Simulation summary

At the DFT-PBEsol level, L12 NbCo3 (-3% (001) biaxial strain, out-of-plane dimension fixed) shows a N(E) within ~0.2 eV of E_F of 0.861 states/eV per atom, an average Fermi velocity of 2.941 10⁵ m/s, an E_strain of 41.31 meV atom⁻¹ and an average of the two in-plane principal stresses (tension taken as positive) of -20.77 GPa.

According to DFT-PBE, PtPdNi2Si2 (space group P3m1) has a volume per atom of 13.5 Å^3/atom.

At the DFT-PBE level, Sr2ZrTiO6 (space group P4/mmm) (at 3 GPa) (remark: doubtful) shows a direction-averaged hole mass m_h (harmonic mean) of 1.288 m₀.

At the RPBE level, TiMo3N4 (space group P-3m1) (+2% isotropic strain within the (0001) plane) shows a calculated band-gap energy of 0.00 eV.

At the PET-OMat-S (machine-learned potential) level, HfTa (space group Cmmm) shows a volume per atom of 20.0 Å^3/atom.

At the DFT (LDA) level, Co (cobalt) (space group Fd-3m) shows a volume per atom of 10.5 Å^3/atom. Experimentally, Co (Fm-3m) has a volume of 11.13 Å³/atom (291 K, diffraction).

At the DFT-PBEsol level, Na2Cu2WO6 (space group C2/m) shows a W-site bond length averaged over the 6 nearest neighbours of 1.937 Å.

At the DFT (LDA) level, RuCoNi2Al4 (space group R-3m) (-0.8% isotropic strain within the (0001) plane) shows a N(E) within ~0.2 eV of E_F of 0.665 states/eV per atom and a largest atomic spin magnetic moment of 0.000 μ_B.

According to revPBE+D3, Sr2CaO3 (space group P-3m1) (+2.4% (0001) biaxial strain, out-of-plane dimension fixed) has a lowest zone-center optical phonon frequency (negative if imaginary) of 92.53 cm-1.

At the DFT-PBE level, Li3CuB4C4 (space group P2/m) (+3% axial strain in the [001] direction) shows a maximum first-shell bond length around boron of 1.602 Å and a mean lateral strain ε_lat of -0.578 %.

According to PET-OMat-S (machine-learned potential), Si3CSn2 (space group P3m1) (+3% isotropic strain within the (0001) plane) has an E_strain of 17.13 meV atom⁻¹ and an average of the two in-plane principal stresses (tension taken as positive) of 4.190 GPa.

At the DFT-HSE06 level, a sheet of BN shows a calculated minimum direct band gap of 6.117 eV.

According to DFT-PBEsol, Ga5Al3As2Sb6 (space group Pm) has a lattice parameter along the a axis of 7.343 Å, a b of 4.253 Å, a c-axis lattice parameter of 13.98 Å, a theoretical density of 4.983 g cm⁻³, an average nearest-neighbor distance of 2.567 Å and a conventional unit-cell parameter β of 90.03 deg.

According to PBEsol+D3(BJ), Zn2PCl (space group P3m1) (+1.5% biaxial strain in the (0001) plane) has a volume per atom of 21.0 Å^3/atom.

At the PBE+U level, Eu2Ir4AlSi4 (space group Cmcm) shows a ΔH_f of -0.83 eV per atom.

At the revPBE level, YTaO4 (yttrium tantalate) (space group P-4m2) (remark: doubtful) shows an average electron effective mass of 0.69 m₀.